{"compound": "TiWN", "space_group": "I41md", "system": "P substituting for N, 1 in 10", "method": "r2SCAN", "density of states within about 0.4 eV of the Fermi level [states/eV per atom]": 0.530}
{"compound": "CaYPt4In2", "space_group": "P-6m2", "system": "neutral interstitial calcium, 32-atom cell, from the pure elements", "method": "MS1", "remark": "doubtful: it includes the strain energy of another functional's geometry", "formation energy [eV]": 0.6}
{"compound": "bismuth(III) telluride", "space_group": "R3m", "method": "rVV10", "volume [Å³/atom]": 37, "expt.": "Bi2Te3 (R-3m): volume 33.87 Å³/atom (diffraction)"}
{"compound": "In3Al4As7", "space_group": "Cm", "system": "neutral As vacancy (site 5 of 7), 42-atom cell", "method": "r2SCAN+rVV10", "remark": "doubtful: the moment doesn't fit the electron count, so bands are partly filled on this k-mesh", "net spin moment of the cell [μB]": 0.875, "largest spin moment on one atom [μB]": 0.095}
{"compound": "NiAgBi2", "space_group": "P-3m1", "system": "(11-20) slab, 12.9 Å film", "method": "PET-OMat-S (machine-learned potential)", "surface energy [J/m2]": 0.6}
{"compound": "barium indium tantalate", "space_group": "Fm-3m", "system": "substitutional strontium impurity at the barium site, 1 in 8", "method": "r2SCAN", "remark": "doubtful: it includes the strain energy of another functional's geometry", "substitution energy [eV]": 0.2}
{"compound": "Hf2SSe3", "space_group": "P21/m", "system": "sheet, 2 layers", "method": "LDA", "ionization energy [eV]": 5.9}
{"compound": "Cs4CuAg3O4", "space_group": "Fmm2", "method": "MACE-MPA-0 (machine-learned potential)", "formation energy [eV/atom]": -0.9}